When ordered In0.25Sc0.75N (Pmm2, no. 25) is calculated with LDA, the average volume per atom is 13.2 Å3/atom.

When CuNi (P-6m2, no. 187) is calculated with PBE, the D(E_F) is 0.723 states/eV per atom.

When FeNS2Sr (P4/mmm, no. 123) is calculated with PBE, the magnetic moment is 0.31 μB/atom.

When Fe (Fm-3m) is calculated with PBE (remark: doubtful), the electronic density of states near the Fermi level (within about 0.2 eV) is 1.645 states/eV per atom and the ⟨v_F⟩ is 3.691 10⁵ m/s.

We ran PBEsol on chalcopyrite AgGaS2 (I-42d) (at 4 GPa) and found that its average volume per atom is 19.9 Å3/atom. As measured, AgGaS2 (I-42d) at ambient pressure has a volume of 21.15 Å³/atom (diffraction).

When BaSrZr2O6 (Amm2) is calculated with SevenNet-0+D3(BJ) (machine-learned potential), the average volume per atom is 14.9 Å3/atom.

We ran MACE-MPA-0 (machine-learned potential) on O6Pb2SnTa (Fm-3m, no. 225) and found that its enthalpy of formation is -1.85 eV/atom.

We ran MACE-MPA-0 (machine-learned potential) on Li2O6WZr (P4/m, no. 83) and found that its elastic stiffness c44 is 47.60 GPa.